* NbO₂F (Amm2): optB88-vdW calculated smallest direct gap 2.295 eV [lab value: NbO2F (alloy, Pm-3m): band gap = 3.2 eV]
* MgZnSe₂ (Cm), +1.6% (100) biaxial strain: DFT-PBEsol calculated smallest direct gap 1.729 eV
* cubic BaCl₂, +1.5% axial strain in the [001] direction: DFT (LDA) calculated smallest direct gap 5.279 eV
* HInO₂ (Pnnm), keeping the HGaO₂ lattice: mBJ calculated smallest direct gap 5.622 eV [lab value: HInO2 (Pmn21): optical gap = 3.7 eV (at an unstated temperature, by diffuse reflectance, on a powder)]
* CdSe (F4̄3m), keeping the CdS lattice: GW (G₀W₀@PBEsol) calculated smallest direct gap 1.550 eV [lab value: unstrained CdSe (sphalerite, F-43m): band gap = 1.7 eV (300 K, direct)]
* demicheleite-(I) (BiSI): PBE0@PBE calculated smallest direct gap 3.121 eV [lab value: smallest direct gap = 1.63 eV (room-temperature photoluminescence peak)]
* PbPS₃ (P2₁/c), keeping the PbPSe₃ lattice: r2SCANh calculated smallest direct gap 3.495 eV [lab value: unstrained PbPS3 (P21/c): band gap = 2.6 eV]
* Ga5AlP6 (Cm), +2% biaxial strain in the (001) plane: PBE0@PBE calculated smallest direct gap 2.738 eV
* SnC₂O₆ (C222): PW91 calculated smallest direct gap 2.413 eV
* MgSiN₂ (P3m1): HSE03 calculated smallest direct gap 2.713 eV [lab value: MgSiN2 (Pna21): smallest direct gap = 6.35 eV (film, optical transmittance)]
* WMoO6 (Pmc21), -0.5% uniaxial strain along [010]: rVV10 calculated smallest direct gap 2.272 eV
* Ge₉Si (I4̄m2), under +2.25% shear between [001] and [110]: DFT (LDA) (remark: doubtful: the gap is so narrow that the bands may be crossed or inverted) calculated smallest direct gap 0.215 eV
* Cs2BaSnI6 (P4/m): HSE06@PBE calculated smallest direct gap 2.186 eV
* SnSSe (P3m1), -0.8% biaxial strain in the (0001) plane: r2SCANh calculated smallest direct gap 1.541 eV
* SiO₂ (P3₁21), at 9 GPa: GW (G₀W₀@PBE) calculated smallest direct gap 9.389 eV [lab value: SiO2 (P42/mnm) at ambient pressure: optical gap = 8.75 eV (single crystal, 290 K, optical absorption threshold)]
* GaAlAs₂ (P2/m): HSE06@PBE calculated smallest direct gap 0.673 eV